chalcopyrite MgSiAs2 (I-42d); GGA-PBEsol (remark: without LO-TO splitting); top zone-centre optical mode 389 cm^-1
NaAg4P2 (R-3m); SevenNet-0 (machine-learned potential) (remark: without LO-TO splitting); top zone-centre optical mode 193 cm^-1
Al2NP (P-6m2); MACE-MPA-0+D3(BJ) (machine-learned potential) (remark: without LO-TO splitting); top zone-centre optical mode 699 cm^-1
tetragonal ordered InP0.5Sb0.5 (P-4m2, no. 115); GGA-PBE (remark: without LO-TO splitting); top zone-centre optical mode 260 cm^-1
trigonal AlBN2 (P3m1, no. 156); r²SCAN (remark: without LO-TO splitting); top zone-centre optical mode 1023 cm^-1
La2FeSiO6 (P4/mmm); MACE-MPA-0 (machine-learned potential) (remark: without LO-TO splitting); top zone-centre optical mode 813 cm^-1
PtZrS4, nanosheet, +2% uniaxial strain in its plane, at right angles to a shortest lattice vector; SevenNet-0 (machine-learned potential) (remark: without LO-TO splitting); top zone-centre optical mode 317 cm^-1
trigonal ZnCdMgO3 (P3m1, no. 156), +1.5% uniaxial strain along [1-100]; GGA-PBE (remark: without LO-TO splitting); top zone-centre optical mode 504 cm^-1
MgZnO2 (P-3m1), +2.4% uniaxial strain along [11-20], other dimensions held; rigid-ion Morse (force field) (remark: without LO-TO splitting); top zone-centre optical mode 700 cm^-1
orthorhombic ordered Ta0.5Nb0.5Bi (Imm2, no. 44); r²SCAN (remark: without LO-TO splitting); top zone-centre optical mode 206 cm^-1
monoclinic Co3PdSi4 (Pm, no. 6); GFN1-xTB (tight binding) (remark: without LO-TO splitting); top zone-centre optical mode 409 cm^-1
trigonal HgCd5S2Se4 (P3m1, no. 156); Stillinger-Weber (force field) (remark: without LO-TO splitting); top zone-centre optical mode 366 cm^-1
cubic MoNa2O4, -1% biaxial strain in the (001) plane; r²SCAN (remark: without LO-TO splitting); top zone-centre optical mode 914 cm^-1; vs experiment: unstrained MoNa2O4 (cubic spinel, Fd-3m): highest zone-centre phonon = 888 cm⁻¹ (powder, 300 K, Raman spectroscopy)
RbKAu2 (Fm-3m), at 1 GPa; MACE-MPA-0 (machine-learned potential) (remark: without LO-TO splitting); top zone-centre optical mode 107 cm^-1
cubic BAs, -0.8% biaxial strain in the (001) plane; GGA-PBEsol (remark: without LO-TO splitting); top zone-centre optical mode 703 cm^-1; vs experiment: unstrained BAs (zinc blende, F-43m): highest zone-centre phonon = 697.7 cm⁻¹ (single crystal, Raman spectroscopy)
Sb2SeTe2, nanosheet, +3% biaxial strain in its plane; GGA-PBEsol (remark: without LO-TO splitting); top zone-centre optical mode 172 cm^-1